Calculated properties

barium magnesium uranium oxide (Ba2MgUO6) (Fm-3m) by hybrid DFT (HSE06) → calculated largest spacing between adjacent energy levels near the Fermi level 3.973 eV, calculated ε(lowest unoccupied) − ε(highest occupied) 3.973 eV
indium gallium selenide (InGaSe3) (P21/m), 2D sheet, 2 layers by r2SCAN+D3(BJ) → EA 4.6 eV
intermetallic Au2Ag2GaSn7 (Cm), close pair by SevenNet-0 (machine-learned potential) (remark: doubtful) → energy change ΔE on forming the pair from isolated defects -0.019 eV
L1₂-ordered Pt3Ag, substitutional Au impurity at the Pt site (AuPt), 1 in 24 by BEEF-vdW → electronic DOS in a window of about ±0.4 eV centered on the Fermi energy 0.866 states/eV per atom
Si6Ge5Sn (Pm), substitutional Al impurity at the Si site (AlSi) (site 4 of 6), 1 in 24 by hybrid DFT (HSE06) (remark: doubtful: the k-mesh, or the interpolation on it, may be too coarse) → calculated largest spacing between adjacent energy levels near the Fermi level 0.891 eV
ordered RhIn0.25Al0.75 (P4/mmm) by DFT (r2SCAN) (remark: doubtful: the average over energy may be far from the value at the Fermi level itself, and can even change the other way) → electronic DOS in a window of about ±0.4 eV centered on the Fermi energy 0.332 states/eV per atom
ordered Zr0.5Ti1.5Ru (P4/mmm), substitutional W impurity at the Ti site (WTi) (13-fold site), 1 in 12 by DFT (PBEsol) → substitution energy 0.9 eV
Cd5SeTe4 (I-4m2), (100) surface, 9.1 Å film by HSE03 → calculated minimum direct band gap 1.906 eV [experimental value: bulk Cd5SeTe4 (alloy, F-43m): band gap = 1.43 eV (photoluminescence)]